formula  space group  method  remark  ΔE$_f$ [eV/atom]  measured
Hf$_3$TiCu$_2$  Amm2  DFT (r2SCAN)  -  -0.1  -
Au$_5$Cd$_4$  I4/mmm  DFT-PBEsol  -  -0.1  -
NaInHfF$_6$  P312  hybrid DFT (HSE06)  doubtful: it includes the strain energy of another functional's geometry  -3.3  -
Co$_2$Ag$_2$CuIr  C2/m  DFT (r2SCAN)  -  0.3  -
HfTiAg  I4mm  LAK  doubtful: it includes the strain energy of another functional's geometry  0.1  -
HfZrN$_2$  C2/m  SCAN  doubtful: it includes the strain energy of another functional's geometry  -2.0  -
CsTlTcFCl$_5$  P4mm  SCAN+rVV10  doubtful: it includes the strain energy of another functional's geometry  -1.5  -
HfW$_2$CrN$_2$  P4mm  OFR2  -  -0.7  -
ZrPd2Cu  I4/mmm  DFT (LDA)  doubtful: it includes the strain energy of another functional's geometry  -0.6  -
SbAlPAs  Cm  DFT-PBEsol  -  -0.1  -
Sr$_3$In$_2$O$_6$  I4/mmm  SevenNet-0 (machine-learned potential)  -  -2.2  -
tetragonal rutile tin dioxide  -  vdW-DF-cx  doubtful: it includes the strain energy of another functional's geometry  -1.9  formation enthalpy = -579 kJ/mol (298 K)
MnNi$_2$Al  P4/mmm  DFT (LDA)  -  -0.3  MnNi2Al (alloy, Pm-3m): formation enthalpy = -128 kJ/mol (high-temperature direct reaction calorimetry)
hafnium(IV) nitride (Hf$_3$N$_4$)  C2/m  DFT-PBEsol  -  -1.7  -
Ti3Co2Cu  P-3m1  DFT (r2SCAN)  -  -0.3  -
HfWZr$_2$Si$_4$  Pmm2  DFT (LDA)  doubtful: it includes the strain energy of another functional's geometry  -0.4  -